powellite (calcium molybdenum oxide) by HSE06@PBE → theoretical smallest direct gap 5.216 eV [experiment: band gap = 3.79 eV (tetragonal scheelite, powder, UV-vis diffuse reflectance)]
CaC2 [I4/mmm] by PBE → theoretical smallest direct gap 2.387 eV